Simulation summary

crystal, space group, case, method, remark, result, observed
Mo2ZrO8, P-3m1, "zinc dopant on a molybdenum site (ZnMo), 16.7% Zn-doped", DD-RSH-CAM, doubtful, calculated widest gap near the Fermi level 3.212 eV, -
M-fergusonite NbLuO4, -, "bismuth dopant on a niobium site (BiNb), substituted fraction x = 1/4", DD-r²SCANH, -, calculated widest gap near the Fermi level 4.566 eV; calculated gap between filled and empty levels 4.566 eV, -
Zn4SeTe3, P-43m, "phosphorus dopant on a selenium site (PSe), substituted fraction x = 1/4", DFT (PBEsol), -, calculated widest gap near the Fermi level 1.095 eV; calculated gap between filled and empty levels 0.000 eV, -
Ga5AlN2P4, Cm, "S substituting for N (site 1 of 2), 1 in 6", HSE06 hybrid DFT, -, calculated widest gap near the Fermi level 1.109 eV; calculated gap between filled and empty levels 0.000 eV, -
GaIn5P6, P3m1, -, PBE0, -, calculated widest gap near the Fermi level 1.964 eV; calculated gap between filled and empty levels 1.964 eV, -
Pb7S3SeTe3, Cm, "neutral Te vacancy (site 1 of 3), 42-atom cell", DD-RSH-CAM, -, calculated widest gap near the Fermi level 0.344 eV; calculated gap between filled and empty levels 0.295 eV, -
CsIF6, R-3, "Cl substituting for F, 1 in 18", B3PW91, -, calculated widest gap near the Fermi level 5.140 eV; calculated gap between filled and empty levels 5.140 eV, -
Ga4SrO7, C2/c, "zinc dopant on a gallium site (ZnGa) (site 1 of 2), substituted fraction x = 1/8", OFR2, -, calculated widest gap near the Fermi level 2.250 eV; calculated gap between filled and empty levels 0.000 eV, -
ZnSrC2O6, R-3, "sulfur dopant on an oxygen site (SO), 2.38% S-doped", HSE06 hybrid DFT, -, calculated widest gap near the Fermi level 5.195 eV; calculated gap between filled and empty levels 5.195 eV, -
HfGeO4, C2/c, "rhodium dopant on a germanium site (RhGe), substituted fraction x = 1/4", MVS, doubtful, calculated widest gap near the Fermi level 1.355 eV, -
TaBiBa2O6, R-3, "vanadium dopant on a bismuth site, substituted fraction x = 1/4", r2SCAN meta-GGA, -, calculated widest gap near the Fermi level 0.889 eV; calculated gap between filled and empty levels 0.815 eV, "TaBiBa2O6 (R-3): band gap = 3.2 eV (film, 40 nm, optical absorption)"
Al5In2P4Sb3, Cm, "tin dopant on an indium site (SnIn) (next to 4 P), 25% Sn-doped", HSE06 hybrid DFT, -, calculated widest gap near the Fermi level 0.368 eV; calculated gap between filled and empty levels 0.000 eV, -
MgVO3, Cmcm, "Au substituting for Mg, 1 in 6", r²SCAN+rVV10, doubtful, calculated widest gap near the Fermi level 0.989 eV, -
AgCs2Cl3, Pnma, "neutral vacancy on the chlorine sublattice (VCl) (site 1 of 3), 48-atom supercell", HSE06 hybrid DFT, -, calculated widest gap near the Fermi level 2.877 eV; calculated gap between filled and empty levels 1.119 eV; net spin moment of the cell 1 μB; largest spin moment on one atom 0.234 μB, -
Al6GaSb7, R3m, "neutral vacancy on the antimony sublattice (VSb) (site 2 of 7), 42-atom supercell", HISS, doubtful, calculated widest gap near the Fermi level 0.303 eV; net spin moment of the cell 0.500 μB; largest spin moment on one atom 0.078 μB, -
CrCuSrS3, P2_1/m, "fluorine dopant on a sulfur site (FS) (next to 3 Cr), 8.33% F-doped", HSE06 hybrid DFT, -, calculated widest gap near the Fermi level 0.700 eV; calculated gap between filled and empty levels 0.367 eV; net spin moment of the cell 13 μB; largest spin moment on one atom 3.317 μB, -